Sn2Ta3SbO12 in P1 | HSE06 hybrid DFT | computed VBM–CBM gap 2.86 eV
BeCd3Se4 in P-43m | Hartree-Fock+SOC | atomic volume 27.5 Å³ per atom
Cu3Au-type MnNi3, -2% uniaxial strain along [110] | HSE06 hybrid DFT | net magnetic moment μ 1.47 Bohr magnetons per atom [experiment: unstrained MnNi3 (Cu3Au type, Pm-3m): saturation moment per atom 1.1 μB (0 K, ordered)]
monoclinic TiO2 in C2/m, no. 12 | HSE06 hybrid DFT | computed smallest direct gap 4.335 eV [experiment: TiO2 (anatase, I41/amd): smallest direct gap 3.98 eV (experiment quoted from earlier work)]
orthorhombic RbNaTiO3 in Cmcm, no. 63 | r2SCAN meta-GGA | atomic volume 14.9 Å³ per atom
trigonal Mg2Cd2SSe3 in P3m1, no. 156, +2% biaxial strain in the (11-20) plane, other dimensions held | r2SCAN meta-GGA | strain energy 7.540 meV per atom | mean in-plane normal stress in the tension-positive convention 2.176 GPa
rhombohedral In5Ga2P5As2 in R3m, no. 160, at 2 GPa | HSE06 hybrid DFT | computed smallest direct gap 1.030 eV
tetragonal ZnCN2 in I-42d, no. 122, at 6 GPa | DFT (PBEsol) (remark: without LO-TO splitting) | top zone-centre optical mode 2136 cm^-1
rhombohedral VS2 in R3m, no. 160, -2.4% uniaxial strain along [1-100] | HSE06+D3(BJ) (remark: doubtful) | computed VBM–CBM gap 0.34 eV
TiZrSnSe6 in R3 | HSE06 hybrid DFT | CBM effective mass 0.56 m_0
monoclinic Ag2PbO2 in C2/c, no. 15, -2.4% biaxial strain in the (010) plane | r2SCAN meta-GGA | unit-cell edge length a 8.460 Å | lattice parameter b 9.231 Å | lattice parameter c 5.939 Å | density ρ 8.660 g/cm^3 | mean NN distance 2.109 Å | shortest center-to-vertex distance in the Ag coordination polyhedron 2.074 Å [experiment: Ag2PbO2 (C2/c): b = 8.704 Å (crystal structure refinement, on the paper's own axes)]
orthorhombic Fe2MnPd in Cmmm, no. 65 | HSE06 hybrid DFT (remark: not the ground state; doubtful) | enthalpy of formation -0.09 eV atom⁻¹
trigonal Ge5Si2C in P3m1, no. 156, +0.75% uniaxial strain along [11-20] | SevenNet-0 (machine-learned potential) (remark: without LO-TO splitting) | top zone-centre optical mode 675 cm^-1
stannite-type Cu2CdSiTe4, +1.5% biaxial strain in the (001) plane | r2SCAN meta-GGA | wavenumber of the lowest-lying optical phonon at the Brillouin zone centre (negative if imaginary) 44.81 cm^-1
cubic V6PtNi in Pm-3, no. 200 | SCAN+rVV10 | enthalpy of formation -0.43 eV atom⁻¹
B2 VRu | TM | atomic volume 13.4 Å³ per atom [experiment: volume 13.37 Å³/atom (diffraction)]